Within optB86b-vdW, Eu in Im-3m is found to have a V/N of 38.7 A^3/atom.
Ba3Bi2TeO9 in P-3c1 was studied in revPBE, where its V/N equals 17.4 A^3/atom. When it is measured, the volume is 16.41 Å³/atom (diffraction).
Within RPBE, MgAl2O4 spinel in Fd-3m is found to have a V/N of 10.0 A^3/atom. In experiments on it, the volume is 9.45 Å³/atom (diffraction).
Within PBE, rocksalt TiC in Fm-3m is found to have a V/N of 10.2 A^3/atom. In the lab, it shows a volume of 10.13 Å³/atom (diffraction).
Within vdW-DF3-opt2, CsBi4Te6 in C2/m is found to have a V/N of 37.0 A^3/atom. As measured, it has a volume of 36.49 Å³/atom (293 K, diffraction).
Within LDA, Pb7O4(BO3)Br3 in C2/c is found to have a V/N of 20.0 A^3/atom. Experimentally, it has a volume of 21.17 Å³/atom (293 K, diffraction).
Within revTPSS, K2ReH9 in P-62m is found to have a V/N of 12.1 A^3/atom. Measurements on K2ReH9 (P-62m) find a volume of 12.23 Å³/atom (diffraction).
Within vdW-DF-cx, antifluorite Rb2S in Fm-3m is found to have a V/N of 38.2 A^3/atom. As measured, it has a volume of 37.31 Å³/atom (diffraction).
Co2SiO4 in Pnma was studied in PBEsol, where its V/N equals 10.0 A^3/atom. Experiment gives Co2SiO4 (Pnma) a volume of 10.51 Å³/atom (55 K, diffraction).
Within HSE06+D3, LiBO2 in P21/c is found to have a V/N of 8.9 A^3/atom. As measured, it has a volume of 9.26 Å³/atom (diffraction).
pyrite-type SiP2 was studied in SCAN, where its V/N equals 15.5 A^3/atom. Experimentally, it has a volume of 15.36 Å³/atom (diffraction).
K2B4O7 in P-1 was studied in r²SCAN+rVV10, where its V/N equals 11.7 A^3/atom. Experiment gives K2B4O7 (P-1) a volume of 11.92 Å³/atom (diffraction).
CsCl-type IrAl was studied in AM05, where its V/N equals 13.3 A^3/atom.
aragonite (CaCO3) was studied in r²SCAN+D4, where its V/N equals 11.1 A^3/atom. As measured, it has a volume of 11.35 Å³/atom (diffraction).
Within PBE+D3, rynersonite (CaTa2O6) is found to have a V/N of 12.5 A^3/atom. As measured, it has a volume of 12.41 Å³/atom (diffraction).
MnV2O4 in Fd-3m was studied in BLYP, where its V/N equals 11.2 A^3/atom. As measured, it has a volume of 11.04 Å³/atom (diffraction).
Within optB88-vdW, AlB2-type ScB2 is found to have a V/N of 10.0 A^3/atom. As measured, it has a volume of 10.08 Å³/atom (diffraction).
K2SiO3 in P21/c was studied in PET-OMATPES (a learned potential that was trained on r²SCAN), at its own relaxed structure and not DFT's, where its V/N equals 16.7 A^3/atom. When it is measured, the volume is 16.80 Å³/atom (diffraction).
Within HSE06+D3, Ag2GeS3 in Cmc21 is found to have a V/N of 21.5 A^3/atom. In experiments on Ag2GeS3 (Cmc21), the volume is 22.06 Å³/atom (diffraction).
Rb4Ge(P2S6)2 in C2/c was studied in MS2, where its V/N equals 28.8 A^3/atom. Experimentally, Rb4Ge(P2S6)2 (C2/c) has a volume of 27.35 Å³/atom (293 K, diffraction).
A15 Cr3Ga in Pm-3n was studied in BLYP, where its V/N equals 12.6 A^3/atom. In experiments on it, the volume is 12.58 Å³/atom (diffraction).
Sc5Ga3 in P63/mcm was studied in HSE06+D3, where its V/N equals 20.0 A^3/atom.
Within revPBE, NbF5 in C2/m (remark: it relaxed far from the starting structure) is found to have a V/N of 28.9 A^3/atom. In experiments on NbF5 (C2/m), the volume is 14.72 Å³/atom (diffraction).
Na2CdGe2S6 in Cc was studied in HSE06+D3, where its V/N equals 22.9 A^3/atom. As measured, Na2CdGe2S6 (Cc) has a volume of 23.99 Å³/atom (296 K, diffraction).